DFT results

Calculations on a (112̄0) slab of Li₂NbBiO₆ (R3̄, no. 148) (slab thickness = 10.4 Å) with BLYP yield a theoretical smallest direct gap of 0.919 eV.
With revPBE, we obtain for Heusler TiFe₂Sn (Fm3̄m, no. 225) (remark: doubtful: the gap is so narrow that the bands may be crossed or inverted) a theoretical smallest direct gap of 0.076 eV.
With PBE0@PBE, we obtain for ordered W₀.₅Mo₀.₅O₃ (Amm2, no. 38) a theoretical smallest direct gap of 3.101 eV.
In the lab, bulk LiGaO2 (Pna21) shows a band gap of 5.6 eV (powder, optical band gap). With PBEsol, we obtain for a (001) slab of LiGaO₂ (I4₁/amd, no. 141) (slab thickness = 10.7 Å) a theoretical smallest direct gap of 2.193 eV.
Calculations on the (100) surface of Ni2InSb (Pmn21) (5.7 Å film) with PBE yield a surface energy of 1.07 J/m2.
Calculations on a (112̄0) slab of HgIn (R3̄m, no. 166) (slab thickness = 5.6 Å) with PBE yield a work function of 4.08 eV.
With PBE, we obtain for a ruthenium-on-cobalt substitution (next to 6 Co, 2 Ni and 4 Rh) in RhCo₂Ni (Pmm2, no. 25) (25% Ru-doped) a density of states within about 0.4 eV of the Fermi level of 1.329 states/eV per atom, a spin polarisation near the Fermi level of -17.09 %, a net spin moment of the cell of 8.041 μB and a largest spin moment on one atom of 1.806 μB.
With r2SCAN, we obtain for a (010) slab of ordered Sc₀.₈Al₀.₂N (Immm, no. 71) (slab thickness = 6.7 Å) a surface energy of 1.29 J/m2.
With PBEsol, we obtain for Ru₂IrNiSi₈ (P2/m, no. 10) a density of states within about 0.4 eV of the Fermi level of 0.422 states/eV per atom.
Calculations on a (112̄0)-oriented film of CaAl₂Si₂ (ca. 8 Å thick) with optB88-vdW yield an ionization energy of 4.15 eV.
Calculations on a neutral germanium-on-silicon antisite (site 1 of 2) in ordered Ge₀.₂₅Si₀.₇₅O₂ (C2, no. 5) (supercell of 24 atoms) with LDA yield a mean outward shift of the defect site's first shell of neighbours of 0.118 Å and a largest shift of a host atom of 0.143 Å.
Calculations on Hf3N2 (C2/m) with r2SCAN yield a density of states within about 0.4 eV of the Fermi level of 0.287 states/eV per atom.
With PET-OMat-S (machine-learned potential), we obtain for a neutral In-on-Sc antisite (site 2 of 2) in Sc4InN5 (R-3m) (30-atom cell, from the pure elements) a formation energy of 4.65 eV.
Calculations on a neutral lithium interstitial in ordered Zr₀.₇₅Ti₀.₂₅O₂ (I4̄2m, no. 121) (supercell of 24 atoms) with PBEsol (remark: doubtful: the moment doesn't fit the electron count, so bands are partly filled on this k-mesh) yield a net spin moment of the cell of 0.559 μB and a largest spin moment on one atom of 0.259 μB.
With PBEsol, we obtain for a (112̄0) slab of WC-type VC (slab thickness = 8.4 Å) a mean distance to the nearest neighbour of 2.001 Å, a distance between the film's outermost nuclei of 6.765 Å and a shortest distance between two atoms of 1.887 Å.
With MACE-MPA-0+D3(BJ) (machine-learned potential), we obtain for a neutral indium monovacancy in corundum-type In₂O₃ (O-rich case, periodic cell with 30 atoms) a formation energy of 3.75 eV.